HSE06 run on Sn₂Ir₂SeS [No. 7], -2.4% biaxial strain in the (010) plane finished: atomic volume = 18.7 Å3/atom
HSE06 run on SnNiCu₂ [No. 160] finished: atomic volume = 13.7 Å3/atom [experimental value: SnNiCu2 (Fm-3m): volume 13.26 Å³/atom (diffraction)]
r2SCAN+rVV10 run on MnLaSbO₆ [No. 149], +1% biaxial strain in the (0001) plane finished: atomic volume = 13.2 Å3/atom
TPSS run on InB₃N₄ [No. 38] finished: atomic volume = 10.0 Å3/atom
r2SCAN run on Cd₂Cu₂Ba₂S₅ [No. 12] finished: atomic volume = 23.2 Å3/atom
MACE-MPA-0 (machine-learned potential) run on Ni₅Co [No. 65] finished: atomic volume = 10.9 Å3/atom
PET-MAD-S 1.6 (machine-learned potential) run on pyrochlore SnPbO₃, at 4 GPa finished: atomic volume = 14.6 Å3/atom [experimental value: SnPbO3 (Fd-3m) at ambient pressure: volume 15.39 Å³/atom (diffraction)]
r2SCAN+D3(BJ) run on Sc2SSe2 [R3m] finished: atomic volume = 23.1 Å3/atom
HSE06 run on HfAgBaLiS₄ [No. 112] finished: atomic volume = 24.5 Å3/atom
r2SCAN run on Cu₂NaKRb₂Sb₂ [No. 6] finished: atomic volume = 32.7 Å3/atom
r2SCAN-L run on Al₅InP₂Sb₄ [No. 8] finished: atomic volume = 27.0 Å3/atom
optB88-vdW run on antiperovskite TlY₃C [No. 221] finished: atomic volume = 23.5 Å3/atom
r2SCAN run on Ag₆Co₂Ti₃Zr₅ [No. 107] (remark: doubtful) finished: atomic volume = 18.0 Å3/atom
HSE06 run on SnPb₂STe₂ [No. 139], at 3 GPa finished: atomic volume = 29.7 Å3/atom
optPBE-vdW run on BiMg₂KNaSb [No. 39] finished: atomic volume = 31.1 Å3/atom
LDA run on Sc₃YO₆ [No. 148] finished: atomic volume = 12.5 Å3/atom
r2SCAN run on WMoO₅ [No. 38] finished: atomic volume = 13.2 Å3/atom
PET-OMat-S (machine-learned potential) run on WNbHf₄N₆ [No. 38] finished: atomic volume = 11.3 Å3/atom
PBEsol run on FeBa₂F₆ [No. 139], no spin finished: atomic volume = 14.3 Å3/atom
HSE06 run on In₅As₂P₂Sb [No. 1], P1 order with 44% unlike pairs finished: atomic volume = 28.5 Å3/atom
PET-OMAD-S (machine-learned potential) run on Zn₄CdS₂Se₃ [No. 44] finished: atomic volume = 22.1 Å3/atom
r2SCAN+D3(BJ) run on InCuBr₄ [No. 12] finished: atomic volume = 26.7 Å3/atom
SCAN+rVV10 run on Ag₂Ba₃Sb₄ [No. 12] finished: atomic volume = 32.7 Å3/atom
CHGNet 0.3.0 (machine-learned potential) run on Zr₃Ba₄S₁₀ [No. 139], +1.5% uniaxial strain along [110] finished: atomic volume = 27.0 Å3/atom